PET-MAD-S 1.6 (machine-learned potential) predicts that tetragonal lanthanum lutetium phosphide (LaLuP2) in P4/mmm has a bulk modulus of 85 GPa.
AM05 predicts that LT-TiPtGe (+0.8% biaxial strain in the (001) plane) has a volume of 17.5 Å³/atom.
PET-OMat-S (machine-learned potential) gives monoclinic Y-Sc-Au compound YScAu4 in C2/m a volume of 20.0 Å³/atom.
PBEsol+SOC predicts that trigonal BaIrSiO6 in P312 has a net moment of 0.12 μB/atom.
WC predicts that tetragonal KNaLiVS4 in I-4 has a hole mass (harmonic mean over directions) of 1.082 m_e.
DFT (PBEsol) predicts that tetragonal ordered Hg2Se0.5S0.5Po in I-4 has an energy of formation of -0.09 eV/atom.
rev-vdW-DF2 gives rhombohedral ZnSb2Te in R3m (remark: without LO-TO splitting) a top optical phonon of 193 cm-1.
HSE06 hybrid DFT gives orthorhombic Ti-Ir-Rh-Pt compound Ti2Ir2Rh3Pt in Fmmm a longitudinal speed of sound in a polycrystal of 6.028 km/s, a transverse speed of sound in a polycrystal of 3.506 km/s and an elastic Debye temperature of 480.4 K.
MS0 predicts that tetragonal CuPO2 in I-42d has an energy of formation of -0.29 eV/atom.
SevenNet-l3i5 (machine-learned potential) gives triclinic copper niobium oxide (Cu3Nb2O8) in P-1 (remark: not the ground state; without LO-TO splitting) a top optical phonon of 748 cm-1. Experiment gives Cu3Nb2O8 (P-1) a highest zone-centre phonon of 886 cm⁻¹ (powder, 295 K, Raman).
DFT (PBEsol) predicts that monoclinic lutetium yttrium oxide (LuYO3) in P2_1/m has a lowest optical phonon at the zone centre (negative if imaginary) of 105.9 cm⁻¹, a mean electronic relative permittivity of 3.850 and a long-wavelength refractive index (mean over directions) of 1.962.
DFT (PBEsol) predicts that rhombohedral KB2TaO6 in R-3 has an energy of formation of -2.61 eV/atom.
r2SCAN meta-GGA gives SrZn4S5 in C2/m a mean distance from the Zn site to its 6 nearest neighbours of 2.613 Å.
HSEsol predicts that orthorhombic Y-Pd compound YPd in Cmcm has a density of states within about 0.2 eV of the Fermi level of 0.522 states/eV per atom and a mean Fermi velocity of 5.606 10⁵ m/s.
r2SCAN meta-GGA gives orthorhombic YAuOS in Cmme a volume of 17.7 Å³/atom.
r2SCAN meta-GGA gives monoclinic K2HgBr2Cl2 in C2/m an energy of formation of -1.54 eV/atom.
LAK predicts that trigonal Cs2Mg2Si2O7 in P-31m (remark: doubtful) has a hole mass (harmonic mean over directions) of 1.847 m_e.
HSE06 hybrid DFT gives tetragonal copper zinc aluminum sulfide (CuZn2AlS4) in I-4 a computed smallest direct gap of 2.978 eV.
DFT (PBEsol) predicts that BaMgAg2In2 in P-3m1 has a resistivity times mean free path, ρλ (along c) of 48.17 10⁻¹⁶ Ω m².
MS1 gives cubic Nb-Ni compound NbNi3 in Pm-3n a volume of 12.2 Å³/atom. In experiments on NbNi3 (Pmmn), the volume is 12.32 Å³/atom (diffraction).
PET-MAD-S 1.6 (machine-learned potential) gives trigonal ordered Cd0.75Zn0.25S0.5Te0.5 in P3m1 (at 4.5 GPa) (remark: without LO-TO splitting) a top optical phonon of 330 cm-1.
HSE06 hybrid DFT predicts that tetragonal silver copper titanium telluride (Ag2Cu2TiTe4) in I-42m (+0.75% biaxial strain in the (001) plane) has a computed smallest direct gap of 1.792 eV, an energy relative to the unstrained cell of 0.521 meV/atom and a mean in-plane stress, positive in tension of 0.409 GPa.
WC predicts that tetragonal In2AlNAs2 in I-4m2 (remark: doubtful: it includes the strain energy of another functional's geometry) has an energy of formation of -0.09 eV/atom.
r2SCAN meta-GGA predicts that tetragonal Fe-Pd compound Fe4Pd5 in I4/mmm has a volume of 13.9 Å³/atom.
r2SCAN meta-GGA gives VRh3 in Pm-3m a lowest optical phonon at the zone centre (negative if imaginary) of 129.1 cm⁻¹.
PET-OMat-S (machine-learned potential) predicts that tetragonal GaAl4N2P3 in I-4m2 (-1.6% biaxial strain in the (001) plane) has an energy relative to the unstrained cell of 3.736 meV/atom and a mean in-plane stress, positive in tension of -2.395 GPa.
PET-OMAD-S (machine-learned potential) predicts that tetragonal cupric oxide in P4_2/mmc has an elastic constant C44 of 6.36 GPa and a Poisson's ratio (Hill average) of 0.445. Measurements on CuO (C2/c) find a Poisson's ratio of 0.31 (polycrystal, measured elastic data extrapolated to full density).
PET-OMat-S (machine-learned potential) predicts that In2Ga2Al3P7 in R3m has a volume of 22.4 Å³/atom.
PET-MAD-S 1.6 (machine-learned potential) predicts that tetragonal In2GaSbAs2 in I-4m2 has a bulk modulus of 53 GPa.
HSE06 hybrid DFT predicts that Zr2As in I4/mmm (remark: without LO-TO splitting) has a top optical phonon of 297 cm-1.
HSE06 hybrid DFT predicts that orthorhombic ordered Mg0.8Zn0.2S0.8Te0.2 in Imm2 (remark: doubtful) has a hole mass (harmonic mean over directions) of 0.572 m_e.
DFT (PBEsol) predicts that monoclinic lanthanum silver oxide (La2Ag2O5) in C2/m (at 8 GPa) (remark: without LO-TO splitting) has a top optical phonon of 574 cm-1.